According to PBEsol, FeAu (space group R-3m) (opposite spins on successive (11-20) layers) has a density of states within about 0.4 eV of the Fermi level of 1.294 states/eV per atom, a largest spin moment on one atom of 2.685 μB and an energy relative to the ferromagnetic start of 235.9 meV per Fe atom. When FeAu (P4/mmm) is measured, the ordered moment is 2.5 μB (film, for Fe).
According to HSE06+D3, C20H16Br2 (space group P-1) (at a pressure of 4.5 GPa) has a lattice constant a of 3.863 Å, a lattice constant b of 7.146 Å, a lattice constant c of 12.07 Å, a density of 2.121 g/cm³, a mean distance to the nearest neighbour of 1.175 Å and a shortest distance from H to its first shell of neighbours of 1.077 Å.